Simulation summary

| compound | space group | functional | cell volume per atom [Å3/atom] | observed |
|---|---|---|---|---|
| B2 IrAl | Pm-3m | vdW-DF2 | 15 | - |
| cubic BaSrTi2O6 | Fm-3m | rVV10 | 13 | - |
| tetragonal ZnIn2Te4 | I-4 | LAK | 37 | - |
| CoSn-type RhPb | - | RPBE | 22 | volume 20.61 Å³/atom (diffraction) |
| cubic Dy2O3 | Ia-3 | SCAN | 15 | volume 15.01 Å³/atom (diffraction) |
| galenobismutite (PbBi2S4) | - | PBE+D3 | 25 | volume 24.86 Å³/atom (diffraction) |
| rock salt TaC | Fm-3m | PBEsol | 11 | volume 11.04 Å³/atom (diffraction) |
| tetragonal YAg2 | I4/mmm | revPBE+D3 | 20 | - |
| RbAuI3 | C2/m | optB88-vdW | 41 | volume 40.85 Å³/atom (295 K, diffraction) |
| cubic perovskite EuTiO3 | - | revPBE | 12 | volume 11.91 Å³/atom (diffraction) |
| spinel CdCr2S4 | Fd-3m | PBEsol | 19 | volume 19.05 Å³/atom (diffraction) |
| EuIrGe3 | I4mm | PBEsol | 19 | - |
| monoclinic Li2In2GeS6 | Cc | AM05 | 23 | volume 22.29 Å³/atom (296 K, diffraction) |
| trigonal Cs3Sb2Cl9 | P321 | LAK | 33 | volume 33.68 Å³/atom (diffraction) |
| hcp Cd | P63/mmc | revTPSS | 21 | volume 21.59 Å³/atom (diffraction) |
| tetragonal WSi2 | - | PBE | 14 | volume 13.48 Å³/atom (diffraction) |